Simulation summary

At the DFT (PBEsol) level, trigonal tellurium (+1% biaxial strain in the (0001) plane, other dimensions held) (remark: without LO-TO splitting) shows a highest phonon wavenumber at q = 0 (without LO–TO splitting) of 126 1/cm. As measured, unstrained Te (P3221) has a highest zone-centre phonon of 142 cm⁻¹ (Raman).

At the DFT (PBE) level, MnPtSb [F-43m] shows a net spin moment of 1.4 μB per atom. When it is measured, the saturation moment per atom is 1.38 μB (C1b, 0 K, slowly cooled from 850 C, ordered).

According to LDA (VWN), Ge2SeTe [R-3m] (remark: doubtful: the gap is so narrow that the bands may be crossed or inverted) has a calculated min. direct gap of 0.139 eV.

According to r2SCAN meta-GGA, Pb2HfTiO6 [I4mm] (at 7.5 GPa) (remark: doubtful) has a CBM effective mass of 0.88 m_e.

According to revPBE, 4H-carborundum [P63mc] (-2.4% biaxial strain in the (0001) plane) has a mean atomic volume of 10 Å3/atom. Experiment gives unstrained SiC (R3m) a volume of 10.33 Å³/atom (diffraction).

At the r2SCAN meta-GGA level, a 2D slab of NbWS4 (+3% biaxial strain in its plane) shows an E_vac − EF of 6.1 eV.

At the MACE-MPA-0 (machine-learned potential) level, FeCo2Ni3 [C2/m] shows a mean atomic volume of 11 Å3/atom.

At the r2SCAN meta-GGA level, Hg2SSe [P-4m2] (+1% uniaxial strain along [001], other dimensions held) shows an energy relative to the unstrained structure of 0.504 meV per atom and a uniaxial stress (tension positive) of 0.630 GPa.

At the SCAN level, PtSeTe [P3m1] (remark: doubtful: it includes the strain energy of another functional's geometry) shows a ΔHf of -0.5 eV/atom.

At the DFT (PBEsol) level, Ba2SnPbO6 [P4/mmm] (-3% biaxial strain in the (100) plane, other dimensions held) shows a calculated energy gap of 0.0 eV.

According to GFN1-xTB (tight binding), TaW2MoS8 [P3m1] has a C33 of 87.38 GPa, a C44 of 6.49 GPa and a Poisson's ratio (Voigt–Reuss–Hill average) of 0.302.

According to DFT (PBEsol), ReSnS2Te2 [Imm2] has a N(E) within ~0.4 eV of EF of 0.403 states/eV per atom.